DFT results

A15 Nb3Pt by DFT-HSE06 → V/N 17.1 Å3/atom; vs experimental value: volume = 17.13 Å³/atom (diffraction)
VTi5C6 in C2/m, +1.5% biaxial strain in the (100) plane by DFT-r2SCAN → V/N 10.2 Å3/atom